DFT results

compound & space group & system & theory & remark & result & observed \\
\hline
COS (carbon oxysulfide) & R3m & at 0.5 gigapascals & HSE06+D3 & - & lowest zone-center optical phonon frequency (negative if imaginary) 100.3 cm^-1 & - \\
HfN2OTi & I4mm & - & LDA+U & doubtful & harmonic mean of the directional hole effective masses 0.547 m_e & - \\
rock-salt LaN & Fm-3m & at 9 GPa & HSE & doubtful: the result may have an error that comes from the set-up or the analysis & calculated E_gap 0.5 eV & - \\
GeO8Pb5 & P-1 & +2% (001) biaxial strain & DD-r2SCANH & - & calculated minimum direct energy gap 3.632 eV & - \\
Ga6YZn2 & P6/mmm & - & GGA-PBEsol & - & DOS near E_F (about ±0.2 eV) 0.429 states/eV per atom & - \\
Bi3SbS3 & P21/m & -2% biaxial strain in the (100) plane & r²SCAN & - & electron effective mass m* 0.40 m_e & - \\
ZnWO4 (zinc tungsten oxide) & P2/c & - & GGA-PBEsol & - & average volume per atom 11 Å3/atom & volume = 11.07 Å³/atom (293 K, diffraction) \\
C4H6Cl10Ge4 & P-1 & on the lattice of C4H6Cl10Si4 & GW (G0W0 from PBE) & - & calculated E_gap 6.5 eV & - \\
AgFr3PRb2Sb & R3m & - & HSE & - & calculated E_gap 1.1 eV & - \\
Al2CoGaGeSc3Sn & Ima2 & - & PET-OMat-S (machine-learned potential) & - & bulk modulus K 89 GPa & - \\
In5PSb4 & Cmmm & - & GGA-PBEsol & - & calculated E_gap 0.0 eV & - \\
HgSe3TeZn3 & R3m & - & r²SCAN & - & calculated E_gap 0.6 eV & - \\